Computed values

Compound, Space group, Case, Method, Theoretical band gap Eg [eV], measured
Rb3Sb2Br9, P-3m1, on the r2SCAN+rVV10 structure, HSE06 with spin-orbit coupling, 2.20, optical gap = 2.48 eV (at an unstated temperature)